Simulation summary

Formula; Space group; Case; Method; Result; lab value
Hf4Ti4Si5; Cmmm; Ga on the Si site (site 2 of 4), 1 out of 10; PBE; density of states within about 0.4 eV of the Fermi energy 0.889 states/eV per atom; -
V2CN; P4/mmm; B on the C site, x_B = 25%; PBEsol; density of states within about 0.4 eV of the Fermi energy 0.607 states/eV per atom; -
LiMg7; P-6m2; Cu substituting for Mg (site 3 of 3), under +0.5% of biaxial strain in the (0001) plane, 1 in 21; LDA; density of states within about 0.4 eV of the Fermi energy 0.373 states/eV per atom; -
NaLiHg; P-6m2; -; PBE; density of states within about 0.4 eV of the Fermi energy 0.494 states/eV per atom; -
FeCr2S4; I41/amd; -; PBEsol; "density of states within about 0.4 eV of the Fermi energy 0.520 states/eV per atom; spin polarization near the Fermi level 77.69 %; highest spin moment of any atom 2.666 μB"; FeCr2S4 (Fd-3m): ordered moment = 4.2 μB (for Fe, at 4.2 K, by neutron diffraction, on a powder)
Cu3AsSe4; I-42m; Zn on the Cu site (site 1 of 2), 1 out of 12; PW91; density of states within about 0.4 eV of the Fermi energy 0.386 states/eV per atom; -
MnFeCo3Ni3; P4mm; Ir on the Co site (next to 4 Co, 4 Mn and 4 Ni), x_Ir = 8.33%; PBE; "density of states within about 0.4 eV of the Fermi energy 1.098 states/eV per atom; spin polarization near the Fermi level -10.55 %; net spin magnetisation per cell 43.89 μB; highest spin moment of any atom 2.663 μB"; -
YBiSe2; P4/mmm; -; PBEsol; "density of states within about 0.4 eV of the Fermi energy 0.578 states/eV per atom; energy relative to the composition-weighted average of BiSe and YSe in their Fm-3m forms 108.1 meV per atom"; -